Simulation summary

DFT (PBE) gives NaSbN2 in R-3m an average volume per atom of 12.9 Å^3/atom.

DFT (PBEsol) predicts that HfAu2Zn in Fm-3m has an average volume per atom of 17.1 Å^3/atom.

DFT (PBEsol) gives Sr2ZnN2 in I4/mmm an average volume per atom of 18.5 Å^3/atom. In experiments on Sr2ZnN2 (I4/mmm), the volume is 19.24 Å³/atom (diffraction).

PET-OMAD-S (machine-learned potential) gives NbMo in Pm-3m an average volume per atom of 16.3 Å^3/atom.

DFT (PBEsol) gives ordered AlAs0.5Sb0.5 in P-4m2 an average volume per atom of 26.0 Å^3/atom.

DFT (PBEsol) predicts that fcc Ca in Fm-3m (at 0.5 GPa) has an average volume per atom of 39.5 Å^3/atom. Measurements on Ca (Fm-3m) at ambient pressure find a volume of 43.34 Å³/atom (diffraction).

DFT (PBEsol) gives AlBP2 in R3m (under biaxial strain of -1% in the (11-20) plane) an average volume per atom of 15.6 Å^3/atom.

r2SCAN meta-GGA predicts that L10 PdAu in P4/mmm has an average volume per atom of 16.2 Å^3/atom.

PET-OMAD-S (machine-learned potential) gives YScGaN3 in P3m1 an average volume per atom of 11.6 Å^3/atom.

SevenNet-0 (machine-learned potential) predicts that Si3HfCN3 in P4mm has an average volume per atom of 9.5 Å^3/atom.

revPBE gives NaNCO in R3m an average volume per atom of 16.1 Å^3/atom. In experiments on it, the volume is 13.93 Å³/atom (diffraction).

r2SCAN meta-GGA gives TiMoN2 in P-6m2 an average volume per atom of 9.7 Å^3/atom.

DFT-LDA predicts that matlockite-type BaFCl in P4/nmm has an average volume per atom of 21.7 Å^3/atom. As measured, BaFCl (P4/nmm) has a volume of 23.25 Å³/atom (diffraction).

PET-OMAD-S (machine-learned potential) gives Ta2NbB6 in R-3m an average volume per atom of 9.1 Å^3/atom.

r2SCAN meta-GGA gives α-germanium monotelluride (under biaxial strain of -1% in the (0001) plane) an average volume per atom of 27.7 Å^3/atom. Measurements on unstrained GeTe (Fm-3m) find a volume of 27.27 Å³/atom (diffraction).

DFT-LDA predicts that ordered Cs0.5K0.5HF2 in I422 has an average volume per atom of 15.0 Å^3/atom.

DFT (PBEsol) gives oldhamite (calcium sulphide) an average volume per atom of 22.4 Å^3/atom. When CaS (Fm-3m) is measured, the volume is 23.03 Å³/atom (diffraction).

PET-OMAD-S (machine-learned potential) predicts that fcc aluminum (external pressure of 5 GPa) has an average volume per atom of 15.3 Å^3/atom. Experimentally, Al (Fm-3m) at ambient pressure has a volume of 16.41 Å³/atom (diffraction).

PET-MAD-S 1.6 (machine-learned potential) predicts that alpha-boron (external pressure of 7.5 GPa) has an average volume per atom of 6.9 Å^3/atom. Measurements on B (R-3m) at ambient pressure find a volume of 7.32 Å³/atom (diffraction).

GFN1-xTB (tight binding) predicts that w-boron nitride (external pressure of 4 GPa) has an average volume per atom of 5.8 Å^3/atom. In experiments on BN (F-43m) at ambient pressure, the volume is 5.91 Å³/atom (diffraction).

PET-OMAD-S (machine-learned potential) gives BaBe2N2 in I4/mcm an average volume per atom of 13.2 Å^3/atom.

DFT (PBE) gives LaGa2 in P6/mmm an average volume per atom of 24.3 Å^3/atom. Measurements on it find a volume of 23.79 Å³/atom (diffraction).

optB88-vdW predicts that Na in Im-3m has an average volume per atom of 35.7 Å^3/atom. Experiment gives it a volume of 39.49 Å³/atom (293 K, diffraction).

GFN1-xTB (tight binding) gives ordered In0.25Al0.75As in P-43m an average volume per atom of 22.6 Å^3/atom.

DFT-LDA gives alpha-beryllium sulphate an average volume per atom of 11.3 Å^3/atom. In experiments on it, the volume is 11.59 Å³/atom (diffraction).

r2SCAN meta-GGA predicts that ScPt2Ga in Fm-3m has an average volume per atom of 16.2 Å^3/atom.

r2SCAN meta-GGA gives AgCuSn in R3m an average volume per atom of 18.3 Å^3/atom.

r2SCAN meta-GGA gives HfNbC in R3m an average volume per atom of 15.2 Å^3/atom.

PW91 predicts that β-silver(I) iodide has an average volume per atom of 35.9 Å^3/atom. Experimentally, it has a volume of 34.03 Å³/atom (diffraction).

DFT (PBEsol) gives vacancy-ordered double perovskite cesium hexachlorostannate(IV) in Fm-3m (external pressure of 1.5 GPa) an average volume per atom of 28.0 Å^3/atom. Experiment gives Cs2SnCl6 (Fm-3m) at ambient pressure a volume of 30.78 Å³/atom (diffraction).

DFT (PBEsol) predicts that alpha-quartz silicon dioxide (under biaxial strain of -1.5% in the (0001) plane) has an average volume per atom of 12.5 Å^3/atom. Measurements on unstrained SiO2 (P3221) find a volume of 12.56 Å³/atom (diffraction).

DFT (PBEsol) predicts that zinc-blende gallium(III) phosphide (external pressure of 0.5 GPa) has an average volume per atom of 20.0 Å^3/atom. In the lab, GaP (F-43m) at ambient pressure shows a volume of 20.24 Å³/atom (diffraction).